DFT results

MgMnO2 (R-3m), temperature: 300, grain: 20 by Boltzmann equation in the hybrid HSE06 (remark: without scattering by spins) => mean lattice thermal conductivity at 300 K by the Boltzmann equation in HSE06 11.80 W/(m K), lattice thermal conductivity in its worst direction at 300 K by the Boltzmann equation in HSE06 10.89 W/(m K), ratio of the best direction's lattice thermal conductivity to the worst's at 300 K by the Boltzmann equation in HSE06 1.13, mean lattice thermal conductivity in HSE06 at 300 K in grains of 20 nm 5.7 W/(m K)
ferroelectric LiNbO3 (R3c), temperature: 300 by Boltzmann equation in the hybrid HSE06 => mean lattice thermal conductivity at 300 K by the Boltzmann equation in HSE06 4.03 W/(m K), lattice thermal conductivity in its worst direction at 300 K by the Boltzmann equation in HSE06 3.57 W/(m K), ratio of the best direction's lattice thermal conductivity to the worst's at 300 K by the Boltzmann equation in HSE06 1.39, mean width of the phonons, as a share of their frequency, at 300 K by the Boltzmann equation in HSE06 3.50 %, share of the lattice thermal conductivity that is tunnelling between modes at 300 K by the Boltzmann equation in HSE06 12.00 %; vs experiment: thermal conductivity = 4.6 W/(m K)
KGa4AlSnP6 (P3m1), temperature: 300 by Boltzmann equation in the hybrid HSE06 => mean lattice thermal conductivity at 300 K by the Boltzmann equation in HSE06 12.92 W/(m K), lattice thermal conductivity in HSE06 at 300 K in the worst direction 2.28 W/(m K), ratio of the lattice thermal conductivity in HSE06 at 300 K in the best direction to that in the worst 8, mean width of the phonons, as a share of their frequency, in HSE06 at 300 K 0.6 %, share of the lattice thermal conductivity that is tunnelling between modes at 300 K by the Boltzmann equation in HSE06 0.56 %
NaCuO2 (C2/m), temperature: 300 by Boltzmann equation in the hybrid HSE06 => mean lattice thermal conductivity at 300 K by the Boltzmann equation in HSE06 17.07 W/(m K), lattice thermal conductivity in HSE06 at 300 K in the worst direction 4.09 W/(m K), ratio of the lattice thermal conductivity in HSE06 at 300 K in the best direction to that in the worst 9.6, mean width of the phonons, as a share of their frequency, in HSE06 at 300 K 2.1 %, share of the lattice thermal conductivity that is tunnelling between modes at 300 K by the Boltzmann equation in HSE06 1.58 %
Ti2SnO6 (P-31m), temperature: 300 by Boltzmann equation in the hybrid HSE06 => mean lattice thermal conductivity at 300 K by the Boltzmann equation in HSE06 7.52 W/(m K), lattice thermal conductivity in its worst direction at 300 K by the Boltzmann equation in HSE06 7.16 W/(m K), ratio of the best direction's lattice thermal conductivity to the worst's at 300 K by the Boltzmann equation in HSE06 1.08, mean width of the phonons, as a share of their frequency, at 300 K by the Boltzmann equation in HSE06 5.57 %, share of the lattice thermal conductivity that is tunnelling between modes at 300 K by the Boltzmann equation in HSE06 8.58 %
calcite-type ScBO3, temperature: 300, grain: 20 by Boltzmann equation in the hybrid HSE06 => mean lattice thermal conductivity at 300 K by the Boltzmann equation in HSE06 18.40 W/(m K), lattice thermal conductivity in its worst direction at 300 K by the Boltzmann equation in HSE06 17.70 W/(m K), ratio of the best direction's lattice thermal conductivity to the worst's at 300 K by the Boltzmann equation in HSE06 1.06, mean width of the phonons, as a share of their frequency, at 300 K by the Boltzmann equation in HSE06 1.07 %, share of the lattice thermal conductivity that is tunnelling between modes at 300 K by the Boltzmann equation in HSE06 2.18 %, mean lattice thermal conductivity in HSE06 at 300 K in grains of 20 nm 7.7 W/(m K); vs experiment: thermal conductivity = 23 W/(m K) (along c, 300 K, absolute steady-state longitudinal heat flow)
Be2SiO4 (I-42d), temperature: 300 by Boltzmann equation in the hybrid HSE06 => mean lattice thermal conductivity at 300 K by the Boltzmann equation in HSE06 84.31 W/(m K), lattice thermal conductivity in its worst direction at 300 K by the Boltzmann equation in HSE06 83.23 W/(m K), ratio of the best direction's lattice thermal conductivity to the worst's at 300 K by the Boltzmann equation in HSE06 1.02, mean width of the phonons, as a share of their frequency, at 300 K by the Boltzmann equation in HSE06 0.32 %, share of the lattice thermal conductivity that is tunnelling between modes at 300 K by the Boltzmann equation in HSE06 0.72 %
Be4SeO7 (P6_3mc), temperature: 300 by Boltzmann equation in the hybrid HSE06 => mean lattice thermal conductivity at 300 K by the Boltzmann equation in HSE06 56.56 W/(m K), lattice thermal conductivity in its worst direction at 300 K by the Boltzmann equation in HSE06 50.77 W/(m K), ratio of the best direction's lattice thermal conductivity to the worst's at 300 K by the Boltzmann equation in HSE06 1.17, mean width of the phonons, as a share of their frequency, at 300 K by the Boltzmann equation in HSE06 0.39 %, share of the lattice thermal conductivity that is tunnelling between modes at 300 K by the Boltzmann equation in HSE06 0.68 %
cristobalite-type BAsO4, temperature: 300 by Boltzmann equation in the hybrid HSE06 => mean lattice thermal conductivity at 300 K by the Boltzmann equation in HSE06 42.32 W/(m K), lattice thermal conductivity in HSE06 at 300 K in the worst direction 35.7 W/(m K), ratio of the best direction's lattice thermal conductivity to the worst's at 300 K by the Boltzmann equation in HSE06 1.28, mean width of the phonons, as a share of their frequency, at 300 K by the Boltzmann equation in HSE06 0.76 %, share of the lattice thermal conductivity that is tunnelling between modes at 300 K by the Boltzmann equation in HSE06 0.25 %
BaSnIr2O6 (R-3), temperature: 300 by Boltzmann equation in the hybrid HSE06 => mean lattice thermal conductivity at 300 K by the Boltzmann equation in HSE06 16.63 W/(m K), lattice thermal conductivity in HSE06 at 300 K in the worst direction 4.25 W/(m K), ratio of the lattice thermal conductivity in HSE06 at 300 K in the best direction to that in the worst 5.4, mean width of the phonons, as a share of their frequency, in HSE06 at 300 K 0.7 %, share of the lattice thermal conductivity that is tunnelling between modes at 300 K by the Boltzmann equation in HSE06 1.27 %
Mg6Ni3Mn2O12 (C2), temperature: 300 by Boltzmann equation in the hybrid HSE06 (remark: without scattering by spins) => mean lattice thermal conductivity at 300 K by the Boltzmann equation in HSE06 9.56 W/(m K), lattice thermal conductivity in its worst direction at 300 K by the Boltzmann equation in HSE06 9.15 W/(m K), ratio of the best direction's lattice thermal conductivity to the worst's at 300 K by the Boltzmann equation in HSE06 1.11
BaGeSi (Pmn2_1), temperature: 300 by Boltzmann equation in the hybrid HSE06 => mean lattice thermal conductivity at 300 K by the Boltzmann equation in HSE06 1.00 W/(m K), lattice thermal conductivity in its worst direction at 300 K by the Boltzmann equation in HSE06 0.87 W/(m K), ratio of the best direction's lattice thermal conductivity to the worst's at 300 K by the Boltzmann equation in HSE06 1.30, mean width of the phonons, as a share of their frequency, at 300 K by the Boltzmann equation in HSE06 2.80 %, share of the lattice thermal conductivity that is tunnelling between modes at 300 K by the Boltzmann equation in HSE06 10.55 %
Si2ON2 (Imm2), temperature: 300 by Boltzmann equation in the hybrid HSE06 => mean lattice thermal conductivity at 300 K by the Boltzmann equation in HSE06 91.72 W/(m K), lattice thermal conductivity in HSE06 at 300 K in the worst direction 75.2 W/(m K), ratio of the best direction's lattice thermal conductivity to the worst's at 300 K by the Boltzmann equation in HSE06 1.65, mean width of the phonons, as a share of their frequency, at 300 K by the Boltzmann equation in HSE06 0.43 %, share of the lattice thermal conductivity that is tunnelling between modes at 300 K by the Boltzmann equation in HSE06 0.19 %
GaAlO3 (Pnma), temperature: 300 by Boltzmann equation in the hybrid HSE06 => mean lattice thermal conductivity at 300 K by the Boltzmann equation in HSE06 23.19 W/(m K), lattice thermal conductivity in HSE06 at 300 K in the worst direction 15.7 W/(m K), ratio of the best direction's lattice thermal conductivity to the worst's at 300 K by the Boltzmann equation in HSE06 2.15, mean width of the phonons, as a share of their frequency, at 300 K by the Boltzmann equation in HSE06 0.96 %, share of the lattice thermal conductivity that is tunnelling between modes at 300 K by the Boltzmann equation in HSE06 1.58 %
LiWOF4 (P4/n), temperature: 300 by Boltzmann equation in the hybrid HSE06 (remark: without scattering by spins) => mean lattice thermal conductivity at 300 K by the Boltzmann equation in HSE06 1.49 W/(m K), lattice thermal conductivity in its worst direction at 300 K by the Boltzmann equation in HSE06 0.92 W/(m K), ratio of the best direction's lattice thermal conductivity to the worst's at 300 K by the Boltzmann equation in HSE06 2.88
ZnAlSiN3 (Cm), temperature: 300, grain: 20 by Boltzmann equation in the hybrid HSE06 => mean lattice thermal conductivity at 300 K by the Boltzmann equation in HSE06 67.27 W/(m K), lattice thermal conductivity in its worst direction at 300 K by the Boltzmann equation in HSE06 57.62 W/(m K), ratio of the best direction's lattice thermal conductivity to the worst's at 300 K by the Boltzmann equation in HSE06 1.43, mean width of the phonons, as a share of their frequency, at 300 K by the Boltzmann equation in HSE06 0.46 %, share of the lattice thermal conductivity that is tunnelling between modes at 300 K by the Boltzmann equation in HSE06 0.13 %, mean lattice thermal conductivity in HSE06 at 300 K in grains of 20 nm 10.6 W/(m K)
Ag2CuSbS4 (I-42m), temperature: 300 by Boltzmann equation in the hybrid HSE06 => mean lattice thermal conductivity at 300 K by the Boltzmann equation in HSE06 1.07 W/(m K), lattice thermal conductivity in its worst direction at 300 K by the Boltzmann equation in HSE06 0.96 W/(m K), ratio of the best direction's lattice thermal conductivity to the worst's at 300 K by the Boltzmann equation in HSE06 1.16, mean width of the phonons, as a share of their frequency, at 300 K by the Boltzmann equation in HSE06 5.30 %, share of the lattice thermal conductivity that is tunnelling between modes at 300 K by the Boltzmann equation in HSE06 13.00 %
CaV4O11 (Cmcm), temperature: 300 by Boltzmann equation in the hybrid HSE06 => mean lattice thermal conductivity at 300 K by the Boltzmann equation in HSE06 1.95 W/(m K), lattice thermal conductivity in its worst direction at 300 K by the Boltzmann equation in HSE06 0.77 W/(m K), ratio of the best direction's lattice thermal conductivity to the worst's at 300 K by the Boltzmann equation in HSE06 4.52, mean width of the phonons, as a share of their frequency, in HSE06 at 300 K 5.6 %, share of the lattice thermal conductivity that is tunnelling between modes in HSE06 at 300 K 28 %
WMoS4 (P-6m2), temperature: 300 by Boltzmann equation in the hybrid HSE06+D3 => mean lattice thermal conductivity at 300 K by the Boltzmann equation in HSE06 110.24 W/(m K), lattice thermal conductivity in its worst direction at 300 K by the Boltzmann equation in HSE06 4.19 W/(m K), ratio of the best direction's lattice thermal conductivity to the worst's at 300 K by the Boltzmann equation in HSE06 38.95, mean width of the phonons, as a share of their frequency, at 300 K by the Boltzmann equation in HSE06 0.10 %, share of the lattice thermal conductivity that is tunnelling between modes at 300 K by the Boltzmann equation in HSE06 0.00 %
VO (Pmmn), temperature: 300 by Boltzmann equation in the hybrid HSE06 (remark: without scattering by spins) => mean lattice thermal conductivity at 300 K by the Boltzmann equation in HSE06 58.33 W/(m K), lattice thermal conductivity in its worst direction at 300 K by the Boltzmann equation in HSE06 49.38 W/(m K), ratio of the best direction's lattice thermal conductivity to the worst's at 300 K by the Boltzmann equation in HSE06 1.37
Mg2AsN3 (Cmc2_1), temperature: 300 by Boltzmann equation in the hybrid HSE06 => mean lattice thermal conductivity at 300 K by the Boltzmann equation in HSE06 44.23 W/(m K), lattice thermal conductivity in HSE06 at 300 K in the worst direction 39.4 W/(m K), ratio of the best direction's lattice thermal conductivity to the worst's at 300 K by the Boltzmann equation in HSE06 1.30, mean width of the phonons, as a share of their frequency, at 300 K by the Boltzmann equation in HSE06 0.62 %, share of the lattice thermal conductivity that is tunnelling between modes at 300 K by the Boltzmann equation in HSE06 0.66 %
AlGePN4 (I2_12_12_1), temperature: 300 by Boltzmann equation in the hybrid HSE06 => mean lattice thermal conductivity at 300 K by the Boltzmann equation in HSE06 72.78 W/(m K), lattice thermal conductivity in its worst direction at 300 K by the Boltzmann equation in HSE06 65.04 W/(m K), ratio of the best direction's lattice thermal conductivity to the worst's at 300 K by the Boltzmann equation in HSE06 1.18, mean width of the phonons, as a share of their frequency, at 300 K by the Boltzmann equation in HSE06 0.29 %, share of the lattice thermal conductivity that is tunnelling between modes at 300 K by the Boltzmann equation in HSE06 0.25 %
SrHfGeO5 (C2/c), temperature: 300 by Boltzmann equation in the hybrid HSE06 => mean lattice thermal conductivity at 300 K by the Boltzmann equation in HSE06 2.66 W/(m K), lattice thermal conductivity in its worst direction at 300 K by the Boltzmann equation in HSE06 2.18 W/(m K), ratio of the best direction's lattice thermal conductivity to the worst's at 300 K by the Boltzmann equation in HSE06 1.62, mean width of the phonons, as a share of their frequency, in HSE06 at 300 K 3.5 %, share of the lattice thermal conductivity that is tunnelling between modes at 300 K by the Boltzmann equation in HSE06 14.80 %
thortveitite (Sc2Si2O7), temperature: 300 by Boltzmann equation in the hybrid HSE06 => mean lattice thermal conductivity at 300 K by the Boltzmann equation in HSE06 10.10 W/(m K), lattice thermal conductivity in its worst direction at 300 K by the Boltzmann equation in HSE06 9.06 W/(m K), ratio of the best direction's lattice thermal conductivity to the worst's at 300 K by the Boltzmann equation in HSE06 1.23, mean width of the phonons, as a share of their frequency, at 300 K by the Boltzmann equation in HSE06 1.73 %, share of the lattice thermal conductivity that is tunnelling between modes at 300 K by the Boltzmann equation in HSE06 4.15 %; vs experiment: thermal conductivity = 9.3 W/(m K) (polycrystal, 295 K, steady-state thermoreflectance)
TlLaSe2 (R-3m), temperature: 300 by Boltzmann equation in the hybrid HSE06 => mean lattice thermal conductivity at 300 K by the Boltzmann equation in HSE06 0.99 W/(m K), lattice thermal conductivity in its worst direction at 300 K by the Boltzmann equation in HSE06 0.66 W/(m K), ratio of the best direction's lattice thermal conductivity to the worst's at 300 K by the Boltzmann equation in HSE06 1.74, mean width of the phonons, as a share of their frequency, at 300 K by the Boltzmann equation in HSE06 4.83 %, share of the lattice thermal conductivity that is tunnelling between modes at 300 K by the Boltzmann equation in HSE06 7.33 %
AlWO4 (C2/m), temperature: 300 by Boltzmann equation in the hybrid HSE06 => mean lattice thermal conductivity at 300 K by the Boltzmann equation in HSE06 33.45 W/(m K), lattice thermal conductivity in its worst direction at 300 K by the Boltzmann equation in HSE06 18.78 W/(m K), ratio of the best direction's lattice thermal conductivity to the worst's at 300 K by the Boltzmann equation in HSE06 2.51, mean width of the phonons, as a share of their frequency, at 300 K by the Boltzmann equation in HSE06 0.88 %, share of the lattice thermal conductivity that is tunnelling between modes at 300 K by the Boltzmann equation in HSE06 1.46 %
Be3V2O8 (R3), temperature: 300 by Boltzmann equation in the hybrid HSE06 => mean lattice thermal conductivity at 300 K by the Boltzmann equation in HSE06 11.09 W/(m K), lattice thermal conductivity in HSE06 at 300 K in the worst direction 10.2 W/(m K), ratio of the best direction's lattice thermal conductivity to the worst's at 300 K by the Boltzmann equation in HSE06 1.25, mean width of the phonons, as a share of their frequency, at 300 K by the Boltzmann equation in HSE06 0.76 %, share of the lattice thermal conductivity that is tunnelling between modes at 300 K by the Boltzmann equation in HSE06 3.51 %
CuInSeS (Pmm2), temperature: 300 by Boltzmann equation in the hybrid HSE06 => mean lattice thermal conductivity at 300 K by the Boltzmann equation in HSE06 8.03 W/(m K), lattice thermal conductivity in its worst direction at 300 K by the Boltzmann equation in HSE06 6.68 W/(m K), ratio of the best direction's lattice thermal conductivity to the worst's at 300 K by the Boltzmann equation in HSE06 1.34, mean width of the phonons, as a share of their frequency, in HSE06 at 300 K 2.7 %, share of the lattice thermal conductivity that is tunnelling between modes at 300 K by the Boltzmann equation in HSE06 0.66 %
SnTa2TeO10 (P1), temperature: 300 by Boltzmann equation in the hybrid HSE06 => mean lattice thermal conductivity at 300 K by the Boltzmann equation in HSE06 11.59 W/(m K), lattice thermal conductivity in HSE06 at 300 K in the worst direction 8.60 W/(m K), ratio of the best direction's lattice thermal conductivity to the worst's at 300 K by the Boltzmann equation in HSE06 1.71, mean width of the phonons, as a share of their frequency, at 300 K by the Boltzmann equation in HSE06 1.10 %, share of the lattice thermal conductivity that is tunnelling between modes at 300 K by the Boltzmann equation in HSE06 2.00 %
LaZnSbO (P4/nmm), temperature: 300 by Boltzmann equation in the hybrid HSE06 => mean lattice thermal conductivity at 300 K by the Boltzmann equation in HSE06 3.59 W/(m K), lattice thermal conductivity in HSE06 at 300 K in the worst direction 1.82 W/(m K), ratio of the lattice thermal conductivity in HSE06 at 300 K in the best direction to that in the worst 2.5, mean width of the phonons, as a share of their frequency, in HSE06 at 300 K 2.6 %, share of the lattice thermal conductivity that is tunnelling between modes at 300 K by the Boltzmann equation in HSE06 4.00 %
LaCu2BS4 (P3_121), temperature: 300 by Boltzmann equation in the hybrid HSE06 => mean lattice thermal conductivity at 300 K by the Boltzmann equation in HSE06 2.87 W/(m K), lattice thermal conductivity in its worst direction at 300 K by the Boltzmann equation in HSE06 2.65 W/(m K), ratio of the best direction's lattice thermal conductivity to the worst's at 300 K by the Boltzmann equation in HSE06 1.12, mean width of the phonons, as a share of their frequency, at 300 K by the Boltzmann equation in HSE06 2.97 %, share of the lattice thermal conductivity that is tunnelling between modes at 300 K by the Boltzmann equation in HSE06 8.44 %
Mg8ZnV6O24 (I-4), temperature: 300 by Boltzmann equation in the hybrid HSE06 => mean lattice thermal conductivity at 300 K by the Boltzmann equation in HSE06 2.81 W/(m K), lattice thermal conductivity in its worst direction at 300 K by the Boltzmann equation in HSE06 1.89 W/(m K), ratio of the best direction's lattice thermal conductivity to the worst's at 300 K by the Boltzmann equation in HSE06 1.73, mean width of the phonons, as a share of their frequency, in HSE06 at 300 K 2.9 %, share of the lattice thermal conductivity that is tunnelling between modes in HSE06 at 300 K 31 %